{"compound": "vacancy-ordered double perovskite Cs2HfBr6", "space_group": "Fm-3m, #225", "method": "PBEsol", "remark": "without LO-TO splitting", "highest Γ-point phonon frequency [cm⁻¹]": 198}
{"compound": "MoPt2-type WPt2", "system": "(001) plane strained biaxially by +1%", "method": "r2SCAN", "remark": "without LO-TO splitting", "highest Γ-point phonon frequency [cm⁻¹]": 189}
{"compound": "hexagonal TiPdP", "space_group": "P-62m, #189", "method": "PET-OMat-S (machine-learned potential)", "remark": "without LO-TO splitting", "highest Γ-point phonon frequency [cm⁻¹]": 355}
{"compound": "rhombohedral ZnMnF6", "space_group": "R-3, #148", "system": "with the lattice vectors of ZnIrF6", "method": "MACE-MPA-0 (machine-learned potential)", "remark": "without LO-TO splitting", "highest Γ-point phonon frequency [cm⁻¹]": 548}
{"compound": "orthorhombic VMo", "space_group": "Imma, #74", "system": "with the lattice vectors of NbMo", "method": "PBEsol", "remark": "without LO-TO splitting", "highest Γ-point phonon frequency [cm⁻¹]": 211}
{"compound": "monoclinic Al4N3P", "space_group": "Pm, #6", "method": "PBEsol", "remark": "without LO-TO splitting", "highest Γ-point phonon frequency [cm⁻¹]": 710}
{"compound": "trigonal HfSnPtS6", "space_group": "P3m1, #156", "method": "rVV10", "remark": "without LO-TO splitting", "highest Γ-point phonon frequency [cm⁻¹]": 339}
{"compound": "rhombohedral Pb3SnO6", "space_group": "R-3, #148", "system": "3 GPa", "method": "LDA", "remark": "without LO-TO splitting", "highest Γ-point phonon frequency [cm⁻¹]": 675}
{"compound": "CoTe", "space_group": "P63/mmc", "method": "HSE06", "remark": "without LO-TO splitting", "highest Γ-point phonon frequency [cm⁻¹]": 251}
{"compound": "rhombohedral Ba2LaRuO6", "space_group": "R-3, #148", "system": "(0001) plane strained biaxially by -0.75%", "method": "HISS", "remark": "not the ground state; without LO-TO splitting", "highest Γ-point phonon frequency [cm⁻¹]": 802}
{"compound": "ScZrGe2As2", "space_group": "P4mm", "method": "PBEsol", "remark": "without LO-TO splitting", "highest Γ-point phonon frequency [cm⁻¹]": 254}
{"compound": "cubic TaAgCu4", "space_group": "F-43m, #216", "method": "EAM (force field)", "remark": "without LO-TO splitting", "highest Γ-point phonon frequency [cm⁻¹]": 368}
{"compound": "orthorhombic Rb2PdF3Cl", "space_group": "Amm2, #38", "method": "r2SCAN", "remark": "without LO-TO splitting", "highest Γ-point phonon frequency [cm⁻¹]": 507}
{"compound": "rhombohedral SrBi2O4", "space_group": "R-3m, #166", "method": "r²SCAN+rVV10", "remark": "without LO-TO splitting", "highest Γ-point phonon frequency [cm⁻¹]": 696}
{"compound": "SnCdS2", "space_group": "R-3m", "method": "LDA", "remark": "without LO-TO splitting", "highest Γ-point phonon frequency [cm⁻¹]": 240}
{"compound": "trigonal MgLaNi2Bi2", "space_group": "P-3m1, #164", "method": "HSE06", "remark": "without LO-TO splitting", "highest Γ-point phonon frequency [cm⁻¹]": 231}
{"compound": "tetragonal Y3ScCu4", "space_group": "P4/mmm, #123", "method": "PBEsol", "remark": "without LO-TO splitting", "highest Γ-point phonon frequency [cm⁻¹]": 218}
{"compound": "rhombohedral Cs4ZnP2", "space_group": "R-3m, #166", "method": "r2SCAN", "remark": "without LO-TO splitting", "highest Γ-point phonon frequency [cm⁻¹]": 413}
{"compound": "orthorhombic InAlS3", "space_group": "Cmc2_1, #36", "method": "LDA", "remark": "without LO-TO splitting", "highest Γ-point phonon frequency [cm⁻¹]": 479}
{"compound": "V7Cr", "space_group": "I4/mmm", "system": "-1.5% biaxial strain in the (001) plane", "method": "r2SCAN", "remark": "without LO-TO splitting", "highest Γ-point phonon frequency [cm⁻¹]": 293}
{"compound": "cubic Ca2ScAuO6", "space_group": "Fm-3m, #225", "method": "r²SCAN+D3(BJ)", "remark": "without LO-TO splitting", "highest Γ-point phonon frequency [cm⁻¹]": 857}
{"compound": "monoclinic TiSnS2Te2", "space_group": "C2, #5", "method": "PBEsol", "remark": "without LO-TO splitting", "highest Γ-point phonon frequency [cm⁻¹]": 434}
{"compound": "hexagonal ZrS2", "space_group": "P6_3mc, #186", "system": "(0001) plane strained biaxially by -1.5%", "method": "r²SCAN+D3(BJ)", "remark": "without LO-TO splitting", "highest Γ-point phonon frequency [cm⁻¹]": 366, "experiment": "unstrained ZrS2 (P-3m1): highest zone-centre phonon 335 cm⁻¹ (Raman at room temperature)"}
{"compound": "cubic Zr2MoAu", "space_group": "Fm-3m, #225", "system": "(001) plane strained biaxially by +2%", "method": "EAM (force field)", "remark": "without LO-TO splitting", "highest Γ-point phonon frequency [cm⁻¹]": 186}